Simulation summary

Formula	Space group	Case	experimental value	Method	Calculated band gap [eV]
Ta2Nb3As5	#12	3 GPa	-	WC	0.00
rocksalt gallium nitride	#225	-	GaN (2H, P63mc): band gap = 3.44 eV (direct)	DFT (PBE)	0.42
cubic lanthanum oxide	-	-	La2O3 (C-form, Ia-3): optical gap = 5.6 eV (film, onset of strong absorption, UV absorption edge)	PBE0	5.64
CsBaClI2	#123	-	-	DFT (LDA)	3.37
cubic BaTiO3	Pm-3m	-	band gap = 3.41 eV (thermal gap from high-temperature equilibrium conductivity (above 600 C), conductivity minimum vs PO2)	GW (G0W0@PBEsol)	3.18
InGa2Al3N6	#156	-1% [0001] uniaxial strain	-	DFT (PBE)	1.29
cubic niobium carbide	-	10 GPa	NbC (Fm-3m) at ambient pressure: band gap = 0 eV (a metal, no gap)	DFT (PBEsol)	0.00
Ba2HgB2O6	#166	-	-	HSE06@PBE	3.35
C-type scandium oxide	-	-	band gap = 6.0 eV (approximate)	DFT (LDA)	3.77
WMoP2Cl2	#187	-	-	rVV10	0.00
WSSe	-	freestanding sheet	-	PBE0@PBE	3.00
cubic rubidium selenide	-	-	-	DFT (PBE)	1.83
PZT 50/50	#25	space group Pmm2 prior to optimization	-	r2SCAN0	4.45
Bi5SbAs6	Cm	on the lattice of Sn5SbAs6	-	DFT (LDA)	0.00
Ti3Nb2Cr3N8	#6	-	-	DFT (r2SCAN)	0.00
MgZnO2	#115	(100) in-plane biaxial strain of +2.4%	Mg0.5Zn0.5O (alloy): band gap = 4.5 eV (film)	HSE06@PBE	3.37